DFT results

sodium silver bromide (NaAg4Br5) [No. 139], +1.6% equibiaxial strain in (001) by GFN1-xTB (tight binding) => lowest optical phonon frequency at Γ (imaginary shown as negative) 12.35 cm⁻¹
intermetallic FePt2 [No. 71] by HSE12s (remark: doubtful: it relaxed to a cell whose proportions differ from the given one's by over 8%) => DOS near EF (about ±0.2 eV) 0.297 states/eV per atom, spin polarisation near the Fermi level -22.41 %, maximum local spin moment 3.871 μB
RbPBr6 [No. 12], -1.5% equibiaxial strain in (001) by DFT (PBEsol) (remark: without LO-TO splitting) => highest optical phonon frequency at Γ 358 cm⁻¹
sodium copper selenide (NaCuSe) [No. 194] by OFR2 => mean atomic volume 19.5 Å3/atom [experiment: NaCuSe (P4/nmm): volume 19.11 Å³/atom (diffraction)]
Ir2PdMg3 [Cmmm] by hybrid DFT (HSE06) => DOS near EF (about ±0.2 eV) 0.289 states/eV per atom, Voigt–Reuss–Hill shear modulus 72.86 GPa, isotropic Young's modulus in the Voigt–Reuss–Hill (VRH) scheme 186.0 GPa, ν (Hill average) 0.276, longitudinal sound velocity vl (polycrystalline) 4.749 km s⁻¹, transverse acoustic velocity vT in polycrystalline form 2.641 km s⁻¹
lead mercury tin sulfide (Pb3HgSnS5) [No. 160] by LC-ωPBE => calculated E_gap 4.48 eV
intermetallic Hf2RuCu [No. 225] by hybrid DFT (HSE06) => E_form -0.48 eV/atom
intermetallic MgTiZn [No. 129], using the MgHfZn cell parameters by DFT (r2SCAN) (remark: without LO-TO splitting) => highest optical phonon frequency at Γ 247 cm⁻¹
intermetallic Y3Mg2In [No. 123] by r²SCAN+SOC => E_form -0.32 eV/atom
ScInCdSe3 [Cmcm] by hybrid DFT (HSE06) (remark: doubtful: this method may have relaxed the cell to another structure than the given one) => calculated minimum direct band gap 2.037 eV, direction-averaged hole mass mh (harmonic mean) 1.611 m_0, Voigt–Reuss–Hill shear modulus 9.45 GPa, isotropic Young's modulus in the Voigt–Reuss–Hill (VRH) scheme 24.23 GPa
chromium molybdenum osmium silicide (CrMo2Os6Si3) [No. 71] by vdW-DF-cx => DOS near EF (about ±0.4 eV) 0.869 states/eV per atom
francium scandium telluride (FrScTe2) [No. 194] by hybrid DFT (HSE06) => mean atomic volume 36.8 Å3/atom
Si2ClF5 [No. 107] by DFT (LDA) (remark: doubtful: it relaxed to a cell whose proportions differ from the given one's by over 8%) => direction-averaged hole mass mh (harmonic mean) 2.019 m_0
BaOsAsO6 [No. 149] by DFT (PBEsol) (remark: not the ground state) => calculated E_gap 0.00 eV
intermetallic Zr2Al [No. 140], +4.5% uniaxial deformation along [100], cell otherwise fixed by hybrid DFT (HSE06) (remark: without LO-TO splitting) => highest optical phonon frequency at Γ 360 cm⁻¹
ZnGeO3 ilmenite by DD-r²SCANH => calculated minimum direct band gap 5.845 eV